First-principles data

K3Y2(AsO4)3 (Ia-3d) by HSE06 => mean atomic volume 14.8 Å³ per atom
LiCu3AlSbO6 (P-6c2) by HSE06 => calculated E_g^dir 2.45 eV, calculated E_g (with SOC) 2.45 eV
Y2Cu2O5 (Pna21) by r2SCAN+U+rVV10 => mean atomic volume 13.0 Å³ per atom [experimental value: volume = 13.05 Å³/atom (diffraction)]
Ca2YAgHg2O6 (P21/m) by r2SCAN+rVV10 => ρ_calc 6.60 g/cc, atomisation energy per atom 4.67 eV/atom
NaInGeSe4 (P1) by r2SCAN+rVV10 => ρ_calc 4.32 g/cc, formation energy ΔE_cp relative to the most competing phases 20 meV per atom, atomisation energy per atom 3.35 eV/atom
La2YThN4 (R-3m) by PBEsol => magnetic moment per atom 0.00 μB/atom
TiMo2Au (P4/nmm) by r2SCAN => bulk elastic modulus 209 GPa
Zn2(NH2)F3 (P21/m) by HSE06 => calculated E_g^dir 4.89 eV
TiNb(PO4)3 (R3c) by HSE06 => mean atomic volume 13.9 Å³ per atom
LiMgOF (P4/nmm) by r2SCAN => magnetic moment per atom 0.00 μB/atom
Pd2Pt2Cu5Au11 (C2/m) by r2SCAN => mean atomic volume 15.6 Å³ per atom
Cs2Pt2In (R-3m), (0001) surface by r2SCAN+rVV10 => surface formation energy 0.10 J/m²